First-principles data

DFT (PBEsol) gives the (010) surface plane of ordered Zr0.5Ti0.5Si in Pmc21 (10.3 Å thick film) a work function of 3.80 eV.
DFT-LDA gives the (010) surface plane of ordered W0.25Mo0.75 in Cmmm (8.9 Å thick film) a work function of 4.92 eV.
DFT (PBE) gives the (010) surface plane of ScNbSi2 (scandium niobium silicide) in Pmc21 (10.4 Å thick film) a work function of 3.71 eV.
r2SCAN meta-GGA gives a sheet of Br3 F3 V2 (remark: doubtful) a work function of 6.15 eV.
r2SCAN+rVV10 gives a sheet of ordered CuSe0.5Te0.5 in Pmm2 (2L) (remark: doubtful) a work function of 5.39 eV.
DFT (PBEsol) predicts that the (10-11) surface plane of rhombohedral elemental bismuth (14.8 Å thick film) has a work function of 4.24 eV. When Bi (R-3m) is measured, the work function is 4.4 eV (average over several experimental determinations).
DFT (PBE) gives a sheet of ordered FeS0.5Se0.5 in P4mm (2L) (remark: doubtful) a work function of 4.32 eV.
DFT-LDA gives the (010) surface plane of Co1 Cu1 Ge1 Si1 in Pmn21 (11.3 Å thick film) a work function of 4.99 eV.
DFT (PBE) gives the (001) surface plane of Ni-Cu compound NiCu4 in C2/m (10.9 Å thick film) a work function of 4.46 eV.
optB88-vdW gives the (110) surface of rock-salt TaC in Fm-3m (9.4 Å film) a work function of 4.32 eV. Experimentally, TaC (Fm-3m) has a work function of 4.38 eV.
DFT (PBEsol) gives the (010) surface plane of Ti-W compound TiW5 in Cmmm (6.7 Å thick film) a work function of 5.04 eV.
PBEsol+D3(BJ) predicts that the (110) surface of Cu in Fm-3m (6.3 Å film) has a work function of 4.47 eV. Experiment gives it a work function of 4.7 eV (fcc, (110) face).
DFT (PBE) gives the (101) surface of Pt2Si in I4/mmm (9.8 Å film) a work function of 5.09 eV. In the lab, Pt2Si (I4/mmm) shows a work function of 5.6 eV.
DFT (PBE) gives a sheet of Se7 Te1 Ti3 Zr1 (remark: doubtful) a work function of 5.21 eV.
r2SCAN+D3(BJ) gives a sheet of Cl1 N1 Zn2 in P3m1 (4L) (remark: doubtful) a work function of 2.84 eV.
DFT (PBEsol) predicts that the (010) surface plane of C54 titanium digermanide in Fddd (8.5 Å thick film) has a work function of 4.49 eV.
DFT (PBEsol) gives the (001) surface plane of Ta-W compound TaW2 in Fmmm (6.8 Å thick film) a work function of 4.96 eV.
revPBE predicts that a (001) film of Ta2WSi6 (about 13 Å thick ({0001} on the underlying hexagonal axes), with Hf for the outermost Ta) has a work function of 3.06 eV.
r2SCAN meta-GGA gives a (111) film of Zr (about 10 Å thick) a work function of 4.35 eV.
r2SCAN+SOC gives the (110) surface plane of Ir-Cu-Al compound IrCuAl2 in Cmme (8.7 Å thick film) a work function of 4.78 eV.
PW91 predicts that a (001) film of nickel monosilicide (NiSi) (thickness ≈ 8 Å) has a work function of 4.44 eV.
DFT (PBE) predicts that the (100) surface plane of TiPdSi2 (titanium palladium silicide) in Pmn21 (7.8 Å thick film) has a work function of 4.48 eV.
DFT (PBE) gives the (100) surface of Ru2NiSi6 in Immm (7.7 Å film) a work function of 4.86 eV.
AM05 predicts that the (001) surface plane of titanium(III) nitride (TiN) (6.3 Å thick film) has a work function of 2.78 eV. In the lab, TiN (Fm-3m) shows a work function of 4.6 eV.
PBE+D3(BJ) gives a sheet of 1T-TiSe2 in P-3m1 (4 layers) a work function of 5.34 eV.
r2SCAN meta-GGA gives a (111) film of Be2B (about 11 Å thick, with Mn for the outermost Be) a work function of 3.59 eV.
r2SCAN meta-GGA gives the (10-10) surface of TaMoN2 in P-3m1 (5.0 Å film) a work function of 4.58 eV.
r2SCAN meta-GGA gives the (11-20) surface plane of Pd-Ni compound PdNi in P-6m2 (8.0 Å thick film) a work function of 4.53 eV.
r2SCAN meta-GGA predicts that the (100) surface plane of ordered W0.5Mo0.5Si2 in C2/m (4.1 Å thick film) has a work function of 4.75 eV.
DFT (PBEsol) gives the (001) surface plane of rutile ruthenia (7.7 Å thick film) a work function of 4.37 eV. Experiment gives RuO2 (P42/mnm) a work function of 4.9 eV.
PBE+D3(BJ) predicts that a sheet of niobium(IV) sulfide (NbS2) in P63mc (2L) has a work function of 5.36 eV.
DFT-LDA predicts that a sheet of 1T-vanadium(IV) sulfide (2L) has a work function of 5.76 eV.